ZrGa2 (Fddd) | PBEsol | electronic density of states near the Fermi level (within about 0.2 eV) 0.735 states/eV per atom
cubic C3 N1 Zr4 (Pm-3m) | LDA | electronic density of states near the Fermi level (within about 0.2 eV) 0.204 states/eV per atom
tetragonal Fe1 Ni6 Pt1 (P4/mmm), -3% biaxial strain in the (001) plane | WC | electronic density of states near the Fermi level (within about 0.2 eV) 1.232 states/eV per atom | spin polarization near the Fermi level -61.03 % | maximum local spin moment 2.761 Bohr magnetons
CoAg (P-6m2), -1.2% uniaxial strain along [1-100] | PBEsol | electronic density of states near the Fermi level (within about 0.2 eV) 1.179 states/eV per atom | mean magnitude of the group velocity on the Fermi surface 2.983 10⁵ m/s | spin polarization near the Fermi level -74.65 % | maximum local spin moment 1.802 Bohr magnetons | E(ε) − E(0) 1.101 meV per atom | σ_uniaxial (tensile > 0) -1.944 GPa
trigonal Al1 C1 Cr1 Ta1 (P-3m1), at 15 GPa | LAK | electronic density of states near the Fermi level (within about 0.2 eV) 0.295 states/eV per atom
1T-TiTe2 (P-3m1), -0.8% biaxial strain in the (0001) plane | r²SCAN+D3(BJ) | electronic density of states near the Fermi level (within about 0.2 eV) 0.421 states/eV per atom | mean magnitude of the group velocity on the Fermi surface 4.171 10⁵ m/s | E(ε) − E(0) 1.100 meV per atom | avg. in-plane stress (+ = tension) -0.733 GPa
CsCl-type CoSi (Pm-3m) | LDA | electronic density of states near the Fermi level (within about 0.2 eV) 0.987 states/eV per atom | mean magnitude of the group velocity on the Fermi surface 2.601 10⁵ m/s | spin polarization near the Fermi level -29.61 % | maximum local spin moment 0.227 Bohr magnetons
CaPbSn2Se6 (P4/mmm) | PBEsol | electronic density of states near the Fermi level (within about 0.2 eV) 0.427 states/eV per atom
tetragonal O2 W1 (P4_2/mnm), on the lattice of HfO2 | PBEsol | electronic density of states near the Fermi level (within about 0.2 eV) 0.849 states/eV per atom
rhombohedral Br1 In2 Ni3 P1 (R3m), +2% biaxial strain in the (0001) plane | LDA | electronic density of states near the Fermi level (within about 0.2 eV) 0.434 states/eV per atom | E(ε) − E(0) 5.401 meV per atom
HfTa2NbSi4 (Pmm2) | PBE | electronic density of states near the Fermi level (within about 0.2 eV) 0.464 states/eV per atom
trigonal B1 In1 P2 (P3m1) | LDA (VWN) | electronic density of states near the Fermi level (within about 0.2 eV) 0.105 states/eV per atom
hexagonal Ga1 Se1 (P6_3/mmc), +3% biaxial strain in the (11-20) plane | MS2 | electronic density of states near the Fermi level (within about 0.2 eV) 0.308 states/eV per atom
monoclinic ordered TiSi0.5Ge0.5 (C2/m), +1% biaxial strain in the (001) plane | r2SCAN | electronic density of states near the Fermi level (within about 0.2 eV) 0.540 states/eV per atom | E(ε) − E(0) 2.064 meV per atom | avg. in-plane stress (+ = tension) 2.298 GPa
tetragonal Ca1 Ir1 O4 Sr1 (I4mm) | PBE | electronic density of states near the Fermi level (within about 0.2 eV) 0.478 states/eV per atom | maximum local spin moment 0.375 Bohr magnetons
orthorhombic Pd1 Pt1 Si2 (Pmn2_1), +3% biaxial strain in the (001) plane | PBE | electronic density of states near the Fermi level (within about 0.2 eV) 0.245 states/eV per atom | E(ε) − E(0) 17.75 meV per atom | avg. in-plane stress (+ = tension) 6.193 GPa
monoclinic Co2 Pd1 Si4 Ti1 (Pm), at 8 GPa | PBE | electronic density of states near the Fermi level (within about 0.2 eV) 0.553 states/eV per atom
γ'-MoC (P6_3/mmc) | PBE | electronic density of states near the Fermi level (within about 0.2 eV) 0.347 states/eV per atom
rhombohedral Ge2 Pb1 Si1 (R3m), +0.8% uniaxial strain along [0001] | WC | electronic density of states near the Fermi level (within about 0.2 eV) 0.154 states/eV per atom | mean magnitude of the group velocity on the Fermi surface 6.319 10⁵ m/s
tetragonal Fe1 Ni1 Re1 Ti1 (P4mm) | LDA | electronic density of states near the Fermi level (within about 0.2 eV) 1.274 states/eV per atom | mean magnitude of the group velocity on the Fermi surface 2.008 10⁵ m/s | spin polarization near the Fermi level -2.28 % | maximum local spin moment 0.944 Bohr magnetons
tetragonal perovskite SrRuO3 (I4/mcm) | PBE | electronic density of states near the Fermi level (within about 0.2 eV) 0.495 states/eV per atom | spin polarization near the Fermi level -19.83 % | maximum local spin moment 0.862 Bohr magnetons; vs measured: SrRuO3 (Pnma): ordered moment = 1.4 μB (for Ru, neutron powder diffraction)
hexagonal ordered Pt2Si0.5Ge0.5 (P-6m2) | PBEsol | electronic density of states near the Fermi level (within about 0.2 eV) 0.446 states/eV per atom
trigonal S1 Se2 V2 (P-3m1), at 4 GPa | rSCAN | electronic density of states near the Fermi level (within about 0.2 eV) 0.628 states/eV per atom | spin polarization near the Fermi level -35.65 % | maximum local spin moment 1.625 Bohr magnetons
wüstite (FeO), +1% biaxial strain in the (001) plane, other dimensions held | PBEsol | electronic density of states near the Fermi level (within about 0.2 eV) 0.661 states/eV per atom | mean magnitude of the group velocity on the Fermi surface 3.089 10⁵ m/s | spin polarization near the Fermi level -96.90 % | maximum local spin moment 3.607 Bohr magnetons | E(ε) − E(0) 2.541 meV per atom | avg. in-plane stress (+ = tension) 4.418 GPa; vs measured: FeO (Fm-3m): ordered moment = 4.03 μB (for Fe, for the composition Fe₀.₉₉O, at 8 K, by neutron diffraction, on a powder)